Computed values

## PdPtCo2 (No. 47)
DFT (PBEsol) results
volume per atom: 12.8 Å^3/atom

## GaIn5N6 (No. 156)
GFN1-xTB (tight binding) results
volume per atom: 16.6 Å^3/atom

## AlRuLa2O6 (No. 87), under biaxial strain of -0.75% in the (001) plane
MACE-MPA-0 (machine-learned potential) results
volume per atom: 11.8 Å^3/atom

## h-boron nitride (No. 194), 1 GPa
DFT-LDA results
volume per atom: 8.5 Å^3/atom
expt.: BN (P63/mmc) at ambient pressure: volume = 9.04 Å³/atom (diffraction)

## ordered Ba0.5Sr0.5Hf0.5Zr0.5O3 (No. 166), uniaxial [1-100] strain of +2%
DFT (PBEsol) results
volume per atom: 14.4 Å^3/atom

## Al8MoTi3 (No. 38), uniaxial [100] strain of +0.75%
MACE-MPA-0 (machine-learned potential) results
volume per atom: 15.6 Å^3/atom

## NbIr2RuO8 (No. 35), under biaxial strain of -1% in the (001) plane
DFT (PBEsol) results
volume per atom: 10.8 Å^3/atom

## SiO2 (I41/amd), at 1.5 GPa
DFT (PBE) results
volume per atom: 8.8 Å^3/atom
expt.: SiO2 (P3121) at ambient pressure: volume = 12.56 Å³/atom (diffraction)

## GeSb2S4 (I-4m2), at 1 GPa
DFT (PBEsol) results
volume per atom: 22.1 Å^3/atom

## t-tellurium
PBE+D3(BJ) results
volume per atom: 31.8 Å^3/atom
expt.: volume = 33.77 Å³/atom (diffraction)

## MgPd (No. 123)
WC results
volume per atom: 15.6 Å^3/atom
expt.: MgPd (Pm-3m): volume = 15.19 Å³/atom (diffraction)

## SnCdSeTe (P4/nmm)
rev-vdW-DF2 results
volume per atom: 27.7 Å^3/atom

## HfSi2C3 (No. 156)
SevenNet-l3i5 (machine-learned potential) results
volume per atom: 12.9 Å^3/atom

## In3Mg (No. 123), P4/mmm starting geometry
DFT-LDA results
volume per atom: 23.7 Å^3/atom

## Sn2GeSiO8 (Cmm2), +1.5% biaxial strain in the (010) plane
rigid-ion Morse (force field) results
volume per atom: 10.6 Å^3/atom

## BaGeZr2O6 (No. 25)
SevenNet-l3i5 (machine-learned potential) results
volume per atom: 15.2 Å^3/atom

## AgY2O4 (No. 139), 4 GPa
PET-OMAD-S (machine-learned potential) results
volume per atom: 12.7 Å^3/atom

## Pt (platinum), 12 GPa
DFT (PBEsol) results
volume per atom: 14.5 Å^3/atom
expt.: Pt (Fm-3m) at ambient pressure: volume = 15.09 Å³/atom (diffraction)

## SnCu2Ag (No. 187), under biaxial strain of -0.8% in the (0001) plane
DFT-LDA results
volume per atom: 16.8 Å^3/atom

## VPtSi (No. 194), under biaxial strain of -1.5% in the (0001) plane
CHGNet 0.3.0 (machine-learned potential) results
volume per atom: 14.1 Å^3/atom

## V4In2BaO12 (No. 82)
PBE+U results
volume per atom: 19.0 Å^3/atom

## TiBi2PbO6 (No. 146)
DFT (PBEsol) results
volume per atom: 14.9 Å^3/atom

## L21 SnNi2Mn
DFT (PBE) results
volume per atom: 13.9 Å^3/atom
expt.: volume = 13.91 Å³/atom (diffraction)

## rock-salt PbTe (Fm-3m), +1.6% biaxial strain in the (111) plane
GFN1-xTB (tight binding) results
volume per atom: 30.4 Å^3/atom
expt.: unstrained PbTe (Fm-3m): volume = 29.18 Å³/atom (diffraction)

## MgTiSe3 (Cm)
DFT-LDA results
volume per atom: 21.6 Å^3/atom

## Sn2LaKO6 (No. 38), under biaxial strain of +1% in the (010) plane
DFT (PBE) results
volume per atom: 14.1 Å^3/atom

## PtRu3 (No. 44)
MACE-MPA-0 (machine-learned potential) results
volume per atom: 14.2 Å^3/atom

## alpha-cesium antimony chloride (No. 150), 4 GPa
DFT (PBEsol) results
volume per atom: 27.0 Å^3/atom
expt.: Cs3Sb2Cl9 (P321) at ambient pressure: volume = 33.68 Å³/atom (diffraction)

## ordered Ta0.5Nb0.5C (No. 166), uniaxial [0001] strain of +2.25%
r2SCAN meta-GGA results
volume per atom: 11.3 Å^3/atom

## AlSb (F-43m), -1.6% uniaxial strain along [110]
PET-MAD-S 1.6 (machine-learned potential) results
volume per atom: 29.3 Å^3/atom
expt.: unstrained AlSb (F-43m): volume = 28.86 Å³/atom (diffraction)

## Pt4Pd3NiSi8 (Pm), +3% biaxial strain in the (001) plane
r2SCAN meta-GGA results
volume per atom: 15.1 Å^3/atom

## Fe4Sr4O11 (No. 65), uniaxial [001] strain of -3%
MACE-MPA-0 (machine-learned potential) results
volume per atom: 12.6 Å^3/atom
expt.: unstrained Fe4Sr4O11 (Cmmm): volume = 12.17 Å³/atom (diffraction)